Simulation summary

## NbW2Si6 (space group I4/mmm)
DFT (PBEsol) results
cell volume per atom: 13.7 Å3/atom

## U2Fe2Sn (space group P4/mbm, #127), (100)-oriented surface, 10.8-Å-thick slab
SOGGA results
electron work function: 3.46 eV

## Ta2RuPt (space group I4/mmm), (100) surface, 4.0 Å film
HISS+SOC results
electronic density of states near the Fermi level (within about 0.2 eV): 0.703 states/eV per atom

## TiNbSi4 (space group C2/m, #12), (001)-oriented surface, 14.3-Å-thick slab
DFT (PBEsol) results
E_surf: 1.74 J m⁻²

## barium hafnium sulfide (space group R-3c, #167), (10-10)-oriented surface, 4.1-Å-thick slab
DFT (PBEsol) results
electron affinity (EA): 3.71 eV

## CaAg2GeF8 (space group Cmmm, #65), (010)-oriented surface, 7.6-Å-thick slab
hybrid DFT (HSE06) results
electron affinity (EA): 3.64 eV

## InSbSe2 (space group R-3m, #166)
DFT (PBEsol) results
remark: without LO-TO splitting
ω_max(Γ): 142 cm^-1

## Ta5Mo4 (space group I4/mmm)
r2SCAN+SOC results
electronic density of states near the Fermi level (within about 0.2 eV): 0.674 states/eV per atom

## Ba8Te2SeSI4 (space group Immm, #71)
PET-OMAD-S (machine-learned potential) results
modulus of rigidity (Hill average): 15.59 GPa
Hill-averaged Young's modulus: 40.36 GPa
Γ-point frequency of the computational cell's topmost phonon branch: 161.3 cm^-1
ΔE_mix vs. Cmmm Ba4TeSI2 and Cmmm Ba4TeSeI2: 0.500 meV per atom
Voigt-Reuss-Hill Poisson ratio ν_VRH: 0.294
isotropic aggregate V_P: 3.156 km/s

## YZnGa3 (space group I4mm, #107)
r2SCAN+SOC results
enthalpy of formation: -0.46 eV/atom

## InSiTe3 (space group P-31m), Bi substituting for In, 1 in 6
hybrid DFT (HSE06) results
remark: doubtful: it includes the strain energy of another functional's geometry
energy of substitution: 0.35 eV

## phosphorus (space group Amm2, #38), neutral single vacancy (site 1 of 4), 24-atom supercell, referenced to the pure elements
rVV10 results
ΔE_f: 0.66 eV

## In4Sn (space group P4/nbm, #125), (100)-oriented surface, 12.9-Å-thick slab
hybrid DFT (HSE06) results
remark: doubtful
electronic density of states near the Fermi level (within about 0.2 eV): 0.435 states/eV per atom

## VPt3Zn2 (space group P4/mmm, #123)
hybrid DFT (HSE06) results
electronic density of states near the Fermi level (within about 0.2 eV): 0.381 states/eV per atom

## silver aluminum sulfide (space group R-3m, #166)
hybrid DFT (HSE06) results
computed direct gap E_g,dir: 3.170 eV
expt.: AgAlS2 (I-42d): band gap = 3.13 eV (single crystal, room-temperature gap)

## Mg2Fe3P (space group R-3m, #166), neutral P monovacancy, 24 atoms/cell
DFT (r2SCAN) results
remark: not the ground state
electronic density of states near the Fermi level (within about 0.4 eV): 0.656 states/eV per atom
spin polarisation of the electronic states near the Fermi level: -46.04 %
M_tot per cell: 27.4 μ_B
largest local spin magnetic moment μ_spin: 2.742 μ_B